Computed values

the tantalum nickel silicide TaNi2Si2 (I4/mmm) was studied in DFT-r2SCAN, where its mean density of states in a window of roughly ±0.2 eV centred on E_F equals 0.459 states/eV per atom, its polarization-averaged intraband plasma energy equals 4.056 eV, its free-carrier plasma energy in the ab plane equals 3.771 eV, its Drude ħω_p (c-axis component) equals 4.572 eV, its direction-averaged ρλ equals 13.64 10⁻¹⁶ Ω m² and its in-plane ρ_0 × λ (⊥ c) equals 14.71 10⁻¹⁶ Ω m².

perovskite LaLuO3 was studied in DFT-HSE06, where its computed band gap equals 6.36 eV. Experiment gives it an optical gap of 5.6 eV (at an unstated temperature, on a single crystal).

Within BLYP, MnPtCu2 (I4/mmm) (+4.5% uniaxial strain along [110]) is found to have a mean density of states in a window of roughly ±0.2 eV centred on E_F of 0.415 states/eV per atom, an average band velocity magnitude at E_F of 5.786 10⁵ m/s, a spin polarisation near the Fermi level of -24.37 % and a maximum local spin moment of 3.679 μB.

Ba2AuO4 (I4/mmm) was studied in DFT-HSE06, where its bulk modulus K equals 107 GPa.

CoNi3V2Si6 (Fmm2) was studied in DFT-r2SCAN, where its mass density equals 5.338 g/cm^3, its mean distance to the closest neighbouring atom equals 2.317 Å, its lattice parameter a equals 7.585 Å, its cell parameter along the b axis equals 7.597 Å, its cell length c equals 10.91 Å and its average distance from Co to its 8 nearest neighbors equals 2.320 Å.

the scandium nickel silicide Sc2Ni2Si (Immm) (-1.5% biaxial strain parallel to (001)) was studied in DFT-r2SCAN, where its lowest ω_opt(Γ) (< 0 if imaginary) equals 163.9 cm^-1.

Within DFT (LDA), laitakarite (Bi4Se3) (R-3m) is found to have a volume per atom of 29.0 Å³ per atom. In experiments on Bi4Se3 (R-3m), the volume is 30.08 Å³/atom (diffraction).

Within DFT (LDA), CGe2Sn (R3m) (at 4 gigapascals) is found to have a mean density of states in a window of roughly ±0.2 eV centred on E_F of 0.048 states/eV per atom.